Computed values

According to GGA-PBEsol, trigonal TiTa2V3N6 [P3m1, no. 156] (remark: doubtful) has a phonon-limited resistivity at 300 K of 36.7 μΩ cm.
At the GGA-PBEsol level, chalcopyrite ZnSiP2 [I-42d, no. 122] shows a volume of 18.7 Å³/atom.
According to r²SCAN, Zn4SnGe3N8 [P1] has a hole mass (harmonic mean over directions) of 0.495 m_e, a highest zone-centre vibration of the computed cell of 760.7 cm⁻¹ and an energy of mixing from ZnGeN2 and ZnSnN2 in the Pna21 structure of 11.33 meV/atom.
According to SCAN, cubic TiMnRhSi [F-43m, no. 216] has a calculated smallest direct gap of 1.003 eV.
According to HSE, ZnAs2 [I4122] has a calculated smallest direct gap of 1.491 eV. Measurements on ZnAs2 (P21/c) find a band gap of 0.9 eV (298 K).
At the GGA-PBEsol level, Cu2ZnSnSe4 [I-42m] (-2.4% uniaxial strain along [110]) shows a volume of 22.4 Å³/atom. Experimentally, unstrained Cu2ZnSnSe4 (I-42m) has a volume of 22.93 Å³/atom (diffraction).
At the r²SCAN level, cubic AlNbO4 [F-43m, no. 216] shows a lattice constant a of 8.273 Å, a density of 2.157 g/cm³, a mean distance to the nearest neighbour of 1.762 Å, a shortest distance from Al to its first shell of neighbours of 1.747 Å and a longest distance from Al to its first shell of neighbours of 1.747 Å.
According to GLLB-SC, tetragonal LiIn2SbTe2 [I-4m2, no. 119] (under biaxial strain of +0.75% in the (110) plane) has a calculated smallest direct gap of 0.926 eV.
According to LDA, Ga3AsSb2 [P63mc] has a calculated band gap of 0.00 eV.
At the PET-OMat-S (machine-learned potential) level, CaSc2Rh3 [P4/mmm] (on the lattice of CaSc2Pt3) (remark: without LO-TO splitting) shows a highest zone-center phonon frequency of 254 cm-1.
At the LDA level, monoclinic InGa2PAs2 [Cm, no. 8] shows a volume of 22.8 Å³/atom.
At the SCAN+rVV10 level, rhombohedral Ga2AlIn2Sb5 [R3m, no. 160] shows a formation energy of -0.13 eV/atom.
According to r2SCAN-L, NiCu2In4 [R-3m] has a calculated band gap of 0.00 eV.
According to r²SCAN, monoclinic ScNbO4 [C2/m, no. 12] has a lowest optical phonon at the zone centre (negative if imaginary) of 83.50 cm⁻¹.
According to CAM-B3LYP, SnSi3Ge6 [Cm] (+3.38% shear strain between [010] and [100]) has a calculated smallest direct gap of 3.419 eV, an energy relative to the unstrained cell of 4.035 meV/atom and a shear stress of 1.666 GPa.
According to vdW-DF, monoclinic SrPdO3 [C2/m, no. 12] has a lowest optical phonon at the zone centre (negative if imaginary) of 65.94 cm⁻¹.